crystal, space group, system, expt., method, volume [Å³ per atom]
cubic tungsten(VI) oxide, -, under biaxial strain of +1.5% in the (110) plane, unstrained WO3 (P21/c): volume 13.24 Å³/atom (diffraction), PBEsol, 14.0
W3Hf5Si6Ge2, "Pmm2, #25", -, -, PBEsol, 16.5
GeZnSSe, P-6m2, -, -, rev-vdW-DF2, 26.7
Fe3Co2Ni, "P4/mmm, #123", under biaxial strain of -2.4% in the (001) plane, -, AM05, 10.9